Zr$_{2}$Ru$_{3}$PdSi$_{3}$(110) surface (Amm2), 7.1 Å thin film; DFT-HSE06 (remark: doubtful: it includes the strain energy of another functional's geometry); surface energy σ: 2.18 J/m²
PdAu12Ag3 (P4/mmm), neutral Au vacancy (site 4 of 5), 32-atom cell, from the pure elements; PET-MAD-S 1.6 (machine-learned potential); energy of formation: 0.79 eV
Ag4SiSe4 (Cm), Co substituting for Ag (site 2 of 3), 1 in 16; DFT-PBEsol; calculated gap between the highest occupied and lowest unoccupied levels: 0.000 eV
Ba$_{2}$RuRhGe$_{2}$ (P$\bar{4}$m2), neutral antisite Ge on the Rh sublattice, supercell size: 24 atoms; DFT-HSE06; average DOS within approximately ±0.4 eV of the Fermi level: 0.558 states/eV per atom
Cs$_{2}$V$_{5}$O$_{13}$ (I4mm), neutral Cs vacancy, supercell size: 40 atoms; r²SCAN+rVV10; total magnetization of the cell: 1 μB; max. atomic spin moment m$_{s}$: 0.306 μB
BaSn$_{2}$O$_{3}$(110) surface (C2/c), 10.0 Å thin film; DFT-r2SCAN; ionization potential: 4.63 eV
Ga$_{4}$AlAsSb$_{4}$ (Cm); HISS; calculated minimum direct band gap: 1.188 eV
Sc$_{2}$In$_{3}$N$_{5}$(11$\bar{2}$0) surface (R3m), 5.2 Å thin film; optPBE-vdW; calculated E$_{g}$: 0.60 eV
MnCoSn4 (I422), (100) surface, 6.4 Å film; DFT-HSE06 (remark: doubtful); work function: 3.97 eV
cubic NaRhF6 (Fm-3m, #225), oxygen dopant on a fluorine site (O_{F}), O doping level: 16.7%; DFT (LDA) (remark: doubtful: the average over energy may be far from the value at the Fermi level itself, and can even change the other way); average DOS within approximately ±0.4 eV of the Fermi level: 0.501 states/eV per atom
SrSnGeO5 (C2/c), Bi substituting for Ge, 1 in 4; DFT-r2SCAN; calculated gap between the highest occupied and lowest unoccupied levels: 0.159 eV
Y2Pt4ZnGa3 (C222); DFT-PBEsol; lattice parameter along the a axis: 5.701 Å; b-axis lattice constant: 5.702 Å; unit-cell edge length c: 11.05 Å
SrGaBi (Pnma), neutral antisite Ga on the Bi sublattice, vs. pure elements, 24 atoms/cell; PET-OMat-S (machine-learned potential); energy of formation: 1.07 eV
YbPd$_{2}$Si, (010) thin film, ~10 Å thick; DFT-r2SCAN (remark: doubtful: the average over energy may be far from the value at the Fermi level itself, and can even change the other way); average DOS within approximately ±0.2 eV of the Fermi level: 2.556 states/eV per atom
Mg$_{6}$IrPd$_{2}$(0001) surface (P$\bar{3}$m1), 8.5 Å thin film; DFT-HSE06 (remark: doubtful); average DOS within approximately ±0.2 eV of the Fermi level: 0.361 states/eV per atom
PtTeSe$_{4}$ (C2/m), isolated sheet, 3-layer-thick film; DFT (LDA); energy of cleavage: 0.50 J/m²
Y$_{5}$Bi$_{4}$Se(110) surface (I4/m), 20.6 Å thin film; DFT-HSE06 (remark: doubtful: it includes the strain energy of another functional's geometry); surface energy σ: 0.81 J/m²
Pt$_{3}$Sn$_{4}$ (R$\bar{3}$m), neutral Sn vacancy (6-fold site), Sn-rich limit, 28-atom supercell; DFT-PBEsol; energy of formation: 2.58 eV
LiTaCoAl (F-43m), (110) surface, 16.6 Å film; PET-OMat-S (machine-learned potential); surface energy σ: 1.95 J/m²
Sc$_{2}$Ga$_{2}$GeO$_{8}$ (C2/m), neutral Sc vacancy, vs. pure elements, 26 atoms/cell; DFT (LDA) (remark: doubtful: it includes the strain energy of another functional's geometry); energy of formation: 13.95 eV
chalcopyrite AgGaSe2 (I-42d); DFT-PBEsol; volume per atom: 24.5 Å3/atom [lab value: volume = 24.42 Å³/atom (diffraction)]
Cr3PtAu4 (Cmmm); DFT-r2SCAN (remark: not the ground state); calculated E$_{g}$: 0.00 eV
L12 Mn$_{3}$Ge (Pm$\bar{3}$m), Co-for-Ge substitution, sublattice concentration 1/8; DFT-PBEsol (remark: doubtful); average DOS within approximately ±0.4 eV of the Fermi level: 1.142 states/eV per atom; spin polarization around the Fermi energy: 40.49 %; total magnetization of the cell: 35.01 μB; max. atomic spin moment m$_{s}$: 1.834 μB
MgZnSn$_{3}$O$_{8}$ (Cm), neutral Sn vacancy (site 1 of 2), vs. pure elements, 26 atoms/cell; DFT-r2SCAN; energy of formation: 10.47 eV
Y5RuAg4, (101) film, about 10 Å thick (on the ordered crystal's own axes); DFT-r2SCAN; average DOS within approximately ±0.2 eV of the Fermi level: 0.730 states/eV per atom
Na$_{2}$MnSnO$_{4}$ (P2/m), neutral Mn vacancy, supercell size: 32 atoms; N12; average DOS within approximately ±0.4 eV of the Fermi level: 0.103 states/eV per atom; spin polarization around the Fermi energy: 24.51 %; total magnetization of the cell: 12.79 μB; max. atomic spin moment m$_{s}$: 4.233 μB
Li2CdSiO4 (Pmn21), Bi substituting for Si, 1 in 4; DFT-HSE06; calculated gap between the highest occupied and lowest unoccupied levels: 1.258 eV; total magnetization of the cell: 1 μB; max. atomic spin moment m$_{s}$: 0.237 μB
Fe6Co2PtNi (P4mm), Al substituting for Fe (next to 8 Fe), 16.7% Al; DFT-PBEsol; lattice parameter along the a axis: 2.674 Å; unit-cell edge length c: 16.28 Å; mean distance between the dopant and its 8 nearest neighbours: 2.523 Å; ΔV/V (per-atom volumes): 0.941 %
Zr$_{2}$AuZn (I4/mmm), neutral Zn vacancy, supercell size: 32 atoms; DFT-PBEsol; average DOS within approximately ±0.4 eV of the Fermi level: 0.926 states/eV per atom
CdHgSSe(11$\bar{2}$0) surface (P3m1), 10.6 Å thin film; DFT-PBEsol; electron affinity χ: 4.63 eV
Sr$_{4}$CaTe$_{5}$ (I4/mmm); DFT-PBEsol; formation energy: -1.72 eV/atom
Ta$_{2}$VC$_{2}$(11$\bar{2}$0) surface (R$\bar{3}$m), 6.1 Å thin film; DFT-r2SCAN; surface energy σ: 3.59 J/m²